Relaxed structures from a DFT study of In on Zr's site in ZrO2 (Pca21)

They can include metastable forms and reference structures, such as a clean host or a free molecule. Learned potentials proposed many of the starting structures, and made any amorphous part.

A periodic cell (InO64Zr31, charge +1), relaxed in r2SCAN with forces of up to 0.40 eV/Å left:
96
Lattice="10.5722 0 0 5.2861 -10.1442 0 5.2861 0 -10.1948" pbc="T T T"
Zr 15.953 -3.84 -10.187
In 10.794 -9.07 -10.086
O 9.674 -7.222 -9.745
O 14.655 -9.96 -8.932
O 19.868 -9.99 -8.891
O 11.982 -5.288 -8.937
O 17.222 -5.252 -8.916
O 14.616 -4.905 -8.933
O 9.261 -4.824 -8.942
O 6.735 -0.246 -8.878
O 11.961 -0.246 -8.934
O 8.727 -7.327 -8.584
O 16.655 -7.934 -8.413
O 13.952 -7.298 -8.408
O 11.263 -2.93 -8.37
O 8.635 -2.169 -8.359
O 13.931 -2.219 -8.415
O 5.973 -2.899 -8.35
O 11.322 -8.023 -8.051
Zr 18.301 -9.115 -7.655
Zr 15.681 -6.267 -7.654
Zr 10.471 -6.232 -7.677
Zr 7.772 -3.872 -7.661
Zr 13.064 -3.889 -7.667
Zr 10.39 -1.219 -7.664
Zr 13.079 -8.981 -7.614
Zr 5.131 -1.183 -7.643
O 9.149 -9.972 -6.356
O 14.471 -9.97 -6.366
O 6.523 -5.263 -6.395
O 11.813 -5.288 -6.374
O 9.17 -4.902 -6.404
O 14.442 -4.896 -6.395
O 11.813 -0.21 -6.393
O 6.52 -0.218 -6.339
O 7.236 -7.946 -5.919
O 9.857 -7.252 -5.841
O 15.169 -7.245 -5.817
O 7.246 -2.885 -5.82
O 12.523 -2.891 -5.835
O 4.573 -2.187 -5.837
O 9.872 -2.198 -5.818
O 12.595 -8.01 -5.69
Zr 5.471 -3.861 -5.162
Zr 16.034 -8.954 -5.123
Zr 10.749 -8.947 -5.124
Zr 8.112 -6.268 -5.139
Zr 13.38 -6.253 -5.088
Zr 10.748 -3.887 -5.112
Zr 8.098 -1.173 -5.094
Zr 13.389 -1.197 -5.082
O 6.718 -5.232 -3.862
O 14.652 -4.833 -3.871
O 9.367 -9.946 -3.822
O 14.652 -9.931 -3.839
O 12.012 -5.245 -3.816
O 9.353 -4.869 -3.84
O 6.716 -0.187 -3.811
O 12.004 -0.144 -3.846
O 6 -7.92 -3.322
O 11.282 -7.932 -3.286
O 8.62 -7.255 -3.297
O 5.993 -2.872 -3.301
O 11.302 -2.852 -3.288
O 3.35 -2.171 -3.263
O 8.646 -2.165 -3.258
O 13.987 -7.219 -3.19
Zr 5.201 -6.153 -2.72
Zr 13.062 -8.939 -2.581
Zr 10.374 -6.256 -2.585
Zr 13.041 -3.855 -2.555
Zr 7.766 -3.846 -2.561
Zr 5.141 -1.163 -2.568
Zr 10.425 -1.137 -2.567
Zr 7.753 -8.959 -2.543
O 9.165 -9.937 -1.27
O 14.446 -9.9 -1.289
O 6.447 -5.263 -1.297
O 11.702 -5.204 -1.298
O 3.864 -5.058 -1.329
O 9.096 -4.882 -1.278
O 1.299 -0.268 -1.302
O 6.513 -0.158 -1.275
O 7.05 -7.886 -0.774
O 12.523 -7.898 -0.765
O 9.824 -7.278 -0.76
O 4.563 -2.227 -0.761
O 1.967 -2.953 -0.675
O 7.207 -2.878 -0.733
O 9.87 -2.155 -0.747
Zr 13.173 -6.125 -0.068
Zr 10.733 -8.956 -0.015
Zr 8.077 -6.271 -0.028
Zr 5.422 -3.899 -0.005
Zr 2.817 -1.186 -0.024
Zr 8.099 -1.166 -0.044
